## CoRuP<sub>2</sub> in P2<sub>1</sub>/m, +0.5% uniaxial strain along [010]
PBEsol+DMFT results
computed energy band gap: 0.00 eV

## K<sub>2</sub>ZrTaO<sub>6</sub> in Fm-3m, +2.25% biaxial strain in the (001) plane, other dimensions held
HSEsol results
computed energy band gap: 0.00 eV

## Pb<sub>5</sub>GeO<sub>8</sub> in P-1, +1% biaxial strain in the (001) plane
vdW-DF-cx results
remark: doubtful
directionally averaged hole effective mass (harmonic mean): 1.559 m_e

## Sr<sub>3</sub>AsClBr<sub>2</sub> in P4/mmm
r2SCAN results
average volume per atom: 34.1 A^3/atom

## Gd<sub>2</sub>NBi in P4/nmm
PBEsol results
calculated density: 9.580 g/cm³
average nearest-neighbor distance ⟨d<sub>NN</sub>⟩: 2.495 Å
unit-cell parameter a: 4.556 Å
c-axis length: 8.977 Å
mean distance between the Gd site and its first-shell neighbors: 2.348 Å

## Ti3STe5 in P3m1, on the lattice of Hf3STe5
rev-vdW-DF2 results
average nearest-neighbor distance ⟨d<sub>NN</sub>⟩: 2.734 Å
mean distance between the Ti site and its first-shell neighbors: 2.734 Å

## gold(III) chloride in P2<sub>1</sub>/c, at 1.5 GPa
r²SCAN+D3(BJ) results
d<sub>max</sub> from Cl to its first coordination shell: 2.347 Å
volumetric strain: -8.344 %

## niobium digermanide in Pnma
HSE12 results
computed energy band gap: 0.00 eV
experiment: NbGe2 (P6222): band gap = 0 eV (a metal, no gap)

## SnAsTe<sub>3</sub> in P2<sub>1</sub>/m
GAM results
electronic density of states near the Fermi level (within about 0.2 eV): 0.448 states/eV per atom

## Sb<sub>4</sub>S<sub>3</sub> in R-3m, +1% biaxial strain in the (0001) plane
r²SCAN+rVV10 results
perpendicular strain ε<sub>⊥</sub> along the (0001) normal: -1.779 %

## Ag<sub>3</sub>Cu<sub>3</sub>Ga<sub>2</sub> in Pmmm
r2SCAN results
bulk modulus B: 118 GPa

## Cu<sub>2</sub>MgSnS<sub>2</sub>Se<sub>2</sub> in C2
r2SCAN results
avg. NN distance at the Mg site (4 neighbors): 2.516 Å

## RhAl5 in P-3m1
PBEsol results
electronic density of states near the Fermi level (within about 0.2 eV): 0.457 states/eV per atom

## HgCd<sub>3</sub>S<sub>3</sub>Te in R3m
PBEsol+D3 results
average volume per atom: 26.4 A^3/atom

## InNbS<sub>3</sub> in P2<sub>1</sub>/m, -0.5% biaxial strain in the (100) plane
r²SCAN+D3(BJ) results
average volume per atom: 19.4 A^3/atom

## Y<sub>4</sub>SeO<sub>2</sub> in R-3m, +1% biaxial strain in the (11-20) plane, other dimensions held
r2SCAN results
electronic density of states near the Fermi level (within about 0.2 eV): 0.432 states/eV per atom
energy relative to the unstrained structure: 2.623 meV/atom
mean in-plane stress (negative in compression): 2.086 GPa